Within r2SCAN, orthorhombic Sr₂CdO₃ (space group Imm2, orthorhombic) is found to have a volume of 15.8 Å³ per atom.

Within r2SCAN, orthorhombic Hf₃VC₄ (space group Pmmm, orthorhombic) is found to have a volume of 11.6 Å³ per atom.

Within r2SCAN, tetragonal Hf₅Cd (space group P4/mmm, tetragonal) is found to have a volume of 22.0 Å³ per atom.

Within PBEsol, tetragonal diiron boride (pressure: 8 GPa) is found to have a volume of 8.3 Å³ per atom. Experimentally, Fe2B (I4/mcm) at ambient pressure has a volume of 9.24 Å³/atom (diffraction).

Within LDA, NbPtSi (space group Pnma) is found to have a volume of 14.7 Å³ per atom. As measured, it has a volume of 15.00 Å³/atom (diffraction).

rhombohedral LiAsSe₂ (space group R3m, rhombohedral) was studied in LAK, where its volume equals 22.7 Å³ per atom. As measured, LiAsSe2 (Cc) has a volume of 21.74 Å³/atom (100 K, diffraction).

Within r2SCAN, rhombohedral HgInPSe (space group R3m, rhombohedral) is found to have a volume of 27.4 Å³ per atom.

Ta2W4Nb (space group R-3m) was studied in HSE12s, where its volume equals 16.5 Å³ per atom.

rhombohedral SrZrN₂ (space group R3̄m, rhombohedral) was studied in LDA, where its volume equals 13.9 Å³ per atom.

Within PBEsol, orthorhombic HfTiPd₂W₂ (space group Imm2, orthorhombic) is found to have a volume of 16.7 Å³ per atom.

monoclinic phosphorus (P) (space group P2/m, monoclinic) was studied in r2SCAN+D3(BJ), where its volume equals 19.9 Å³ per atom. Experimentally, P (Cmce) has a volume of 19.03 Å³/atom (293 K, diffraction).

rhombohedral Sc₂SnAs (space group R3̄m, rhombohedral) was studied in r2SCAN, where its volume equals 22.7 Å³ per atom.

Within SevenNet-l3i5 (machine-learned potential), Cu2ZnSnS4 (space group I-4) (+2% uniaxial strain along [001]) is found to have a volume of 20.5 Å³ per atom. Measurements on unstrained Cu2ZnSnS4 (I-4) find a volume of 20.02 Å³/atom (293 K, diffraction).

Within PBEsol, rhombohedral Al₅P₄Sb (space group R3m, rhombohedral) (+0.5% biaxial strain parallel to (0001)) is found to have a volume of 22.2 Å³ per atom.

orthorhombic In₃Al₂As₂Sb₃ (space group Imm2, orthorhombic) was studied in PBEsol, where its volume equals 29.7 Å³ per atom.

orthorhombic Lu₂NiZn (space group Amm2, orthorhombic) was studied in SevenNet-l3i5 (machine-learned potential), where its volume equals 20.7 Å³ per atom.

YCdGa (space group P63mc) (at 4 GPa) was studied in WC, where its volume equals 20.6 Å³ per atom.

Within HSE12s, orthorhombic La₂InGa₃Al₄ (space group Amm2, orthorhombic) (+0.8% uniaxial strain parallel to [001]) is found to have a volume of 21.5 Å³ per atom.

Within PBEsol, RbCu3Se2 (space group P-3m1) is found to have a volume of 26.3 Å³ per atom.

Within N12, monoclinic Y₂CoGa₃ (space group Cm, monoclinic) is found to have a volume of 18.4 Å³ per atom.

orthorhombic Ca₂VO₃ (space group Immm, orthorhombic) (+1.6% uniaxial strain parallel to [010]) was studied in PBEsol, where its volume equals 12.0 Å³ per atom.

Within PBEsol, monoclinic FrPtCl₅F (space group Cm, monoclinic) is found to have a volume of 27.3 Å³ per atom.

Within PET-OMAD-S (machine-learned potential), tetragonal Ti₅Ir (space group P4/mmm, tetragonal) is found to have a volume of 15.8 Å³ per atom.

orthorhombic Sc₃Rh₃Fe₂CoCd₃ (space group Imm2, orthorhombic) was studied in PBEsol, where its volume equals 15.5 Å³ per atom.